Simulation summary

[PBE0] LiTl2InF6 (Fm-3m): calculated largest energy gap near the Fermi level = 5.933 eV, calculated energy gap between occupied and unoccupied states = 5.933 eV
[PW91] Cd6SSe5 (P3m1), neutral Cd vacancy (V_Cd) (site 5 of 6), 36-atom cell (remark: doubtful: the moment doesn't fit the electron count, so bands are partly filled on this k-mesh): cell spin magnetic moment = 1.233 Bohr magnetons, highest spin magnetic moment among all atomic sites = 0.123 Bohr magnetons
[r2SCAN+rVV10] B2 RuAl (Pm-3m), (110) surface, 16.8 Å film: calculated energy gap = 0.0 eV; vs measured: bulk RuAl (Pm-3m): band gap 0 eV (metallic, no gap)
[r²SCAN] Cr (Im-3m), (111) surface, 6.5 Å film: work function Φ = 4.3 eV; vs measured: Cr (Im-3m): work function 4.5 eV (approximate)
[LDA] ordered Mg0.5Zn0.5F2 (Cmmm): unit cell dimension a = 6.485 Å, b lattice parameter = 6.516 Å, c = 3.055 Å
[GGA-PBEsol] TiHfSnSr3O9 (Amm2) (remark: doubtful): electron effective mass = 1.89 mₑ
[r²SCAN] SnSi2CGe2 (P3m1), Si-site Ga (Ga_Si) (next to 4 Ge), 12.5% Ga: unit cell dimension a = 3.791 Å, c = 9.420 Å, avg. dopant–NN distance (4 neighbors) = 2.381 Å, ΔV/V (per-atom volumes) = 0.403 %
[GGA-PBEsol] KAgO2 (Cmcm), Sr substituting for K, 25% Sr (remark: doubtful: the moment doesn't fit the electron count, so bands are partly filled on this k-mesh): cell spin magnetic moment = 0.536 Bohr magnetons, highest spin magnetic moment among all atomic sites = 0.103 Bohr magnetons
[GGA-PBEsol] ordered ZnS0.8Se0.2 (R3m), (11-20)-oriented surface, 5.7 Å film: nearest-neighbor distance averaged over all atoms = 2.278 Å, vertical distance between the film's topmost and bottommost nuclei = 4.374 Å, shortest interatomic distance = 2.236 Å
[LDA] rock-salt YN, (110)-oriented surface, 6.9 Å film: ionization energy = 3.2 eV
[revTPSS] chalcopyrite SnMgP2, (110)-oriented surface, 6.3 Å film: electron affinity χ = 4.7 eV
[WC] V2Cl2FBr3, two-dimensional (2D) nanosheet: net magnetic moment μ = 0.5 μ_B/atom
[r²SCAN] SnGe2Si9 (Cm): incompressibility = 86 GPa
[GGA-PBE] W2MoSi6 (C2/m): cell volume per atom = 14 Å³/atom
[GGA-PBEsol] SnPbSi3Ge5 (P1): cell volume per atom = 24 Å³/atom
[PBE+D3(BJ)] VBiSe4 (P2/m), two-dimensional (2D) nanosheet, 1 layer: work function Φ = 5.4 eV
[revPBE] B2 AlNi (Pm-3m): electronic density of states near the Fermi level (within about 0.2 eV) = 0.424 states/eV per atom, Fermi-surface average of v_F = 7.274 10⁵ m/s
[PBEsol+U] SnCuO2 (P4mm), two-dimensional (2D) nanosheet, 3 layers (remark: doubtful): work function Φ = 5.4 eV
[GGA-PBEsol] Sn2GeSeTe2 (P3m1), Te-site Bi (Bi_Te) (6-fold site), 1 in 8: calculated energy gap between occupied and unoccupied states = 0.000 eV
[GGA-PBEsol] MoFe2B4 (Immm), (001) surface, 12.5 Å film: electronic density of states near the Fermi level (within about 0.2 eV) = 0.511 states/eV per atom, spin polarization P close to the Fermi level = -47.68 %, highest spin magnetic moment among all atomic sites = 1.619 Bohr magnetons
[GGA-PBE] Al2GaIn2P5 (Cm): unit cell dimension a = 13.30 Å, b lattice parameter = 4.015 Å, c = 9.842 Å, D_calc = 3.683 g/cm3, nearest-neighbor distance averaged over all atoms = 2.419 Å, conventional unit cell angle β = 119.4 degrees
[GGA-PBE] B11 AgTi (P4/nmm) (remark: doubtful): Fermi-surface average of v_F = 2.605 10⁵ m/s
[SevenNet-0 (machine-learned potential)] cubic PbF2, (111)-oriented surface, 13.8 Å film: E_surf = 0.2 J/m²
[GGA-PBEsol] LaAlH6 (R-3m): cell volume per atom = 9 Å³/atom